DFT results

With r2SCAN meta-GGA, we obtain for NaAuBr2 (space group R-3m) a volume of 25.2 A^3/atom.
With GGA-PBEsol, we obtain for AgCuI2 (space group R-3m) a volume of 24.3 A^3/atom.
With GGA-PBEsol, we obtain for SnSiO4 (space group Pnc2) a volume of 9.8 A^3/atom.
Calculations on lanthanum orthoferrite (space group Pm-3m) (at p = 1.5 GPa) with GGA-PBEsol yield a volume of 10.9 A^3/atom. In experiments on LaFeO3 (Pnma) at ambient pressure, the volume is 12.11 Å³/atom (diffraction).